{"compound": "tetragonal AgCu2AuSn2", "space_group": "I4mm, No. 107", "system": "(100)-plane biaxial strain: -1%", "method": "optB88-vdW", "calculated electronic band gap [eV]": 0.00}
{"compound": "tetragonal CaHgSn2", "space_group": "P4/mmm, No. 123", "method": "LAK", "calculated electronic band gap [eV]": 0.00}
{"compound": "AlB3N4", "space_group": "Pm", "system": "+5.4% shear strain between [100] and [010]", "method": "GW (G₀W₀@PBE)", "calculated electronic band gap [eV]": 4.12}
{"compound": "trigonal ordered AlSe0.5S0.5", "space_group": "P3m1, No. 156", "system": "+1.6% biaxial (0001) strain at constant perpendicular cell length", "method": "GW (G₀W₀@PBE)", "calculated electronic band gap [eV]": 2.20}
{"compound": "cubic perovskite BaTiO3", "system": "(001)-plane biaxial strain: +1.6%", "method": "RPBE", "calculated electronic band gap [eV]": 1.69, "experimental value": "unstrained BaTiO3 (Pm-3m): band gap = 3.41 eV (thermal gap from high-temperature equilibrium conductivity (above 600 C), conductivity minimum vs PO2)"}
{"compound": "HgZn7S6Se2", "space_group": "Cm", "method": "hybrid DFT (HSE06)", "calculated electronic band gap [eV]": 2.27}
{"compound": "rhombohedral SnGe4SeTe4", "space_group": "R3m, No. 160", "system": "(0001)-plane biaxial strain: -1.2%", "method": "rVV10", "calculated electronic band gap [eV]": 0.49}
{"compound": "tetragonal Li2VTe2", "space_group": "P-4m2, No. 115", "method": "DFT-PBEsol", "calculated electronic band gap [eV]": 0.00}
{"compound": "monoclinic CrTiCN", "space_group": "Cm, No. 8", "system": "under an applied pressure of 4.5 GPa", "method": "DFT-PBE", "calculated electronic band gap [eV]": 0.00}
{"compound": "tetragonal InSn2NbO6", "space_group": "P4/mmm, No. 123", "method": "HSE06@PBE", "calculated electronic band gap [eV]": 2.71}
{"compound": "SnSiO4", "space_group": "C2/m", "system": "+2% biaxial strain in the (100) plane", "method": "HSE06@PBE", "calculated electronic band gap [eV]": 4.54}
{"compound": "orthorhombic MnFe7", "space_group": "Cmmm, No. 65", "system": "(010)-plane biaxial strain: -0.5%", "method": "WC", "calculated electronic band gap [eV]": 0.00}
{"compound": "rhombohedral ordered In0.5Al0.5Sb", "space_group": "R3m, No. 160", "method": "DFT (LDA)", "calculated electronic band gap [eV]": 0.53}
{"compound": "trigonal In3AlNAs3", "space_group": "P3m1, No. 156", "method": "DFT-PBE", "calculated electronic band gap [eV]": 0.00}
{"compound": "YbMg2Sb2", "space_group": "P-3m1", "system": "-0.75% biaxial strain in the (0001) plane", "method": "DFT-PBEsol", "remark": "doubtful; 4f levels left out", "calculated electronic band gap [eV]": 0.63}
{"compound": "rhombohedral ZnSiS3", "space_group": "R3c, No. 161", "system": "+1% [0001] uniaxial strain", "method": "HSE06@PBE", "calculated electronic band gap [eV]": 1.06}
{"compound": "rhombohedral K2TeCl3I3", "space_group": "R3m, No. 160", "method": "PBE0@PBE", "calculated electronic band gap [eV]": 3.08}
{"compound": "monoclinic In2AlN3", "space_group": "Cm, No. 8", "system": "lattice parameters set to Ga2AlN3 values", "method": "DFT-PBEsol", "calculated electronic band gap [eV]": 1.13}
{"compound": "W3MoO12", "space_group": "Cmmm", "method": "DFT (LDA)", "calculated electronic band gap [eV]": 0.19}
{"compound": "monoclinic ScAlN2O8", "space_group": "C2, No. 5", "method": "B3LYP", "calculated electronic band gap [eV]": 6.15}
{"compound": "trigonal ordered Ge0.5Si0.5O2", "space_group": "P321, No. 150", "system": "+2% [0001] uniaxial strain", "method": "HSE06@PBE", "calculated electronic band gap [eV]": 5.45}
{"compound": "Si5GeN8", "space_group": "Pm", "method": "HSE06@PBE", "calculated electronic band gap [eV]": 5.60}
{"compound": "argutite (GeO2)", "system": "+0.75% [110] uniaxial strain", "method": "DFT-PBE", "calculated electronic band gap [eV]": 1.17, "experimental value": "unstrained GeO2 (rutile, P42/mnm): band gap = 4.68 eV"}
{"compound": "GaAlO3", "space_group": "R32", "system": "at 7.5 GPa", "method": "GW (G₀W₀@PBE)", "calculated electronic band gap [eV]": 6.35, "experimental value": "GaAlO3 (alloy, R-3c): band gap = 6.45 eV (film, XPS energy-loss onset)"}
{"compound": "trigonal B2NP", "space_group": "P3m1, No. 156", "system": "+1% [0001] uniaxial strain", "method": "HSEsol", "calculated electronic band gap [eV]": 0.87}
{"compound": "InAlAs2", "space_group": "Pmn21", "system": "on the lattice of GaAlAs2", "method": "revTPSS", "calculated electronic band gap [eV]": 0.96}
{"compound": "cubic SrMgHfTiO6", "space_group": "F-43m, No. 216", "method": "DFT-PBEsol", "calculated electronic band gap [eV]": 1.66}
{"compound": "monoclinic ordered Ga0.5Sc0.5N", "space_group": "Cm, No. 8", "system": "lattice parameters set to GaAlN2 values", "method": "DFT (r2SCAN)", "calculated electronic band gap [eV]": 3.57}
{"compound": "cubic ordered Cd0.75Zn0.25S", "space_group": "P-43m, No. 215", "system": "under an applied pressure of 6 GPa", "method": "PBEsol0", "calculated electronic band gap [eV]": 3.05}
{"compound": "rhombohedral ordered Sc0.8Al0.2N", "space_group": "R-3m, No. 166", "system": "(0001)-plane biaxial strain: -2.4%", "method": "DFT-PBEsol", "calculated electronic band gap [eV]": 0.00}
{"compound": "hexagonal LiCl", "space_group": "P63mc, No. 186", "system": "(0001)-plane biaxial strain: -1.6%", "method": "HSE06@PBE", "calculated electronic band gap [eV]": 7.42, "experimental value": "unstrained LiCl (Fm-3m): band gap = 9.4 eV"}
{"compound": "hexagonal SiO2", "space_group": "P6222, No. 180", "system": "+1% biaxial (0001) strain at constant perpendicular cell length", "method": "PBE0@PBE", "calculated electronic band gap [eV]": 8.12, "experimental value": "unstrained SiO2 (amorphous, fused silica): band gap = 9.0 eV (298 K)"}